Computed values

TiGeO<sub>4</sub> (P-42<sub>1</sub>m) / MACE-MPA-0+D3(BJ) (machine-learned potential) / enthalpy of formation: -2.53 eV per atom
Rb<sub>2</sub>Cs<sub>3</sub>Br<sub>2</sub>I<sub>3</sub> (I4/mmm), ε = +2.4% along [001], all other strain components zero / PBE / direction-averaged hole mass m<sub>h</sub> (harmonic mean): 1.162 m₀ / strain energy E<sub>s</sub>: 2.649 meV atom⁻¹ / σ<sub>uniaxial</sub> (tensile > 0): 0.667 GPa
Zn<sub>2</sub>SSe (P3m1), uniaxial [0001] strain of -1.5% / PBE / V/N: 21.6 Å3/atom
ScLuMg<sub>6</sub> (P-6m2), shear strain of +1.8% between the [11-20] and [0001] directions / PBEsol / density of states N(E) averaged over approximately E<sub>F</sub> ± 0.2 eV: 0.869 states/eV per atom / strain energy E<sub>s</sub>: 0.406 meV atom⁻¹ / σ<sub>shear</sub>: 0.337 GPa
Bi (P4/nmm) / r2SCAN (remark: doubtful) / V/N: 34.4 Å3/atom; vs experiment: Bi (R-3m): volume = 35.38 Å³/atom (diffraction)
Cd2Mg3S4Te (R3m) / PW91 / enthalpy of formation: -1.07 eV per atom
TiSiC<sub>2</sub> (R3m) / optB88-vdW / direction-averaged hole mass m<sub>h</sub> (harmonic mean): 1.417 m₀
GeSiO4 (Cmmm), -1.5% biaxial strain in the (001) plane / PBEsol / V/N: 8.4 Å3/atom
Mo6TlTe8 (R-3) / r2SCAN / V/N: 26.3 Å3/atom
monoclinic HfO2 (P21/c), -0.5% biaxial strain in the (100) plane / LDA (VWN) / electron effective mass: 1.45 m₀
Si<sub>2</sub>GeC (P6<sub>3</sub>mc), (0001)-plane biaxial strain: +4.5%, cell clamped out of plane / r2SCAN+SOC (remark: doubtful: it includes the strain energy of another functional's geometry) / strain energy E<sub>s</sub>: 59.65 meV atom⁻¹
Al<sub>3</sub>CuPd<sub>3</sub>Pt (P4mm), (100) in-plane biaxial strain of -2.4% / SevenNet-0 (machine-learned potential) / V/N: 14.3 Å3/atom